{"formula": "rock salt ScP", "sg": "Fm-3m", "case": "4 GPa", "xc": "DFT (r2SCAN)", "electron-phonon coupling constant λ": 0.101, "electrons' mean free path at 300 K [nm]": 36.45}
{"formula": "β-HgS", "sg": "F-43m", "xc": "DFT (r2SCAN)", "volume [Å³/atom]": 26.2, "experimental value": "volume = 25.05 Å³/atom (diffraction)"}
{"formula": "C15 TaV2", "sg": "Fd-3m", "case": "+1% biaxial strain in the (001) plane", "xc": "DFT (PBEsol)", "density of states within about 0.2 eV of the Fermi level [states/eV per atom]": 1.289, "Drude plasma energy (mean over directions) [eV]": 3.480, "Drude plasma energy (in the basal plane) [eV]": 3.393, "Drude plasma energy (along c) [eV]": 3.647, "resistivity times mean free path, ρλ (mean over directions) [10⁻¹⁶ Ω m²]": 8.657, "resistivity times mean free path, ρλ (in the basal plane) [10⁻¹⁶ Ω m²]": 9.186}
{"formula": "pyrite-type RuTe2", "xc": "WC", "calculated band gap [eV]": 0.00, "experimental value": "band gap = 0.39 eV (single crystal, optical absorption)"}
{"formula": "zinc blende BSb", "xc": "DFT (PBEsol)", "bulk modulus [GPa]": 106}
{"formula": "rock salt CaO", "case": "15 GPa", "xc": "DFT (PBEsol)", "volume [Å³/atom]": 12.2, "experimental value": "CaO (Fm-3m) at ambient pressure: volume = 13.92 Å³/atom (300 K, diffraction)"}
{"formula": "ordered InP0.5Sb0.5", "sg": "P-4m2", "xc": "DFT (PBEsol)", "energy of formation [eV/atom]": -0.09}
{"formula": "rock salt KBr", "sg": "Fm-3m", "case": "6 GPa", "xc": "HSE06@PBE", "calculated smallest direct gap [eV]": 6.313, "experimental value": "KBr (rock-salt, Fm-3m) at ambient pressure: band gap = 7.5 eV (approximate)"}
{"formula": "CuAu-ordered Ga0.5Al0.5N", "xc": "GW (G0W0@PBE)", "calculated band gap [eV]": 4.30}
{"formula": "TiAgAl2", "sg": "P4/mmm", "xc": "DFT (r2SCAN)", "resistivity times mean free path, ρλ (mean over directions) [10⁻¹⁶ Ω m²]": 13.91, "resistivity times mean free path, ρλ (in the basal plane) [10⁻¹⁶ Ω m²]": 17.07, "resistivity times mean free path, ρλ (along c) [10⁻¹⁶ Ω m²]": 10.15, "Poisson's ratio (Hill average)": 0.265, "longitudinal speed of sound in a polycrystal [km/s]": 6.166, "transverse speed of sound in a polycrystal [km/s]": 3.489}
{"formula": "BeCdSSe", "sg": "P3m1", "case": "ε_biax = -2.25% in the (0001) plane, all other strains zero", "xc": "DFT (LDA)", "hole mass (harmonic mean over directions) [m_e]": 0.304}
{"formula": "RbSe3Cl", "sg": "R3m", "xc": "DFT (r2SCAN)", "remark": "doubtful", "mean electron mass [m_e]": 1.95}